Calculated properties

Ga1 Ni2 Y1 (Pnma); DFT (PBE); largest atomic spin magnetic moment: 0.000 μB
Cu1 Li1 Mn2 O4 (P-1), -3.6% biaxial strain in the (001) plane, other dimensions held; DFT (PBE); largest atomic spin magnetic moment: 3.615 μB; energy relative to the unstrained structure: 23.74 meV atom⁻¹; ⟨σ_∥⟩ (tension positive): -9.110 GPa
Bi1 Fe1 Mn1 O6 Sr1 (R3); TPSS; largest atomic spin magnetic moment: 3.852 μB
rhombohedral FeF3 (R-3c); DFT (PBE) (remark: not the ground state); largest atomic spin magnetic moment: 4.223 μB; vs experiment: ordered moment = 4.45 μB (rhombohedral, for Fe, neutron diffraction)
FeAl2O4 (Fd-3m), +0.75% biaxial strain in the (001) plane; DFT (PBEsol); largest atomic spin magnetic moment: 3.454 μB; energy relative to the unstrained structure: 0.678 meV atom⁻¹; ⟨σ_∥⟩ (tension positive): 1.711 GPa
Mn1 Se1 (P6_3mc); PBE0 (remark: not the ground state); largest atomic spin magnetic moment: 4.556 μB
La5CrSn3 (P63/mcm); DFT (PBE); largest atomic spin magnetic moment: 3.780 μB
Cr3 Li1 O8 (Pnnm); r2SCAN meta-GGA (remark: not the ground state); largest atomic spin magnetic moment: 2.302 μB
MgNiF4 (Cmmm); DFT (PBE); largest atomic spin magnetic moment: 1.704 μB
rutile FeF2 (P42/mnm), +0.5% uniaxial strain along [001]; DFT (PBE); largest atomic spin magnetic moment: 3.605 μB; energy relative to the unstrained structure: 0.086 meV atom⁻¹; σ_uniaxial (tensile > 0): 0.430 GPa; vs experiment: unstrained FeF2 (rutile, P42/mnm): ordered moment = 4.05 μB (powder, for Fe, neutron diffraction)
Co3O4 (Fd-3m), +3.6% shear strain between [001] and [110]; DFT (PBE); largest atomic spin magnetic moment: 2.165 μB; energy relative to the unstrained structure: 3.461 meV atom⁻¹; shearing stress: 3.234 GPa; vs experiment: unstrained Co3O4 (Fd-3m): ordered moment = 3.25 μB (for Co, 4.2 K, Co2+ site)
Mn2AsPTe6, sheet; r2SCAN+rVV10; largest atomic spin magnetic moment: 3.551 μB
O4 Ti1 V1, 2D sheet; DFT (PBE) (remark: doubtful); largest atomic spin magnetic moment: 0.947 μB
Cs1 F6 Fe1 Mn1 (Imma); PBE+U; largest atomic spin magnetic moment: 4.650 μB
Ca2 Fe1 O6 Zr1 (Fm-3m), on the lattice of Ba2ZrFeO6; DFT (PBE); largest atomic spin magnetic moment: 3.188 μB
spinel ZnMn2O4, -1.2% uniaxial strain along [001]; DFT (PBE) (remark: not the ground state); largest atomic spin magnetic moment: 3.827 μB
Ca2 Mn1 O5 Sc1 (Ima2); PBE+U; largest atomic spin magnetic moment: 3.880 μB
Ba2HfRuO6 (P4/mmm), -1.6% biaxial strain in the (001) plane; HSE03 (remark: not the ground state; doubtful: the run may have ended in a false, metastable or unconverged electronic or spin state); largest atomic spin magnetic moment: 0.091 μB
Al1 Fe1 O5 Ti1 (Cmc2_1); PBE+U; largest atomic spin magnetic moment: 4.310 μB
Co2 F7 K2 (C2); r2SCAN meta-GGA; largest atomic spin magnetic moment: 3.180 μB
cubic RbNiF3; r2SCAN meta-GGA; largest atomic spin magnetic moment: 1.714 μB
Co2 O9 Te3 (P6_3/m); PBE+U; largest atomic spin magnetic moment: 3.080 μB
Co1 Ni1 O4, 2D sheet, +1% uniaxial strain along a shortest lattice vector; HSE06 hybrid DFT; largest atomic spin magnetic moment: 1.022 μB
Cr2 Li1 Na1 O4 (P2); r2SCAN meta-GGA; largest atomic spin magnetic moment: 2.860 μB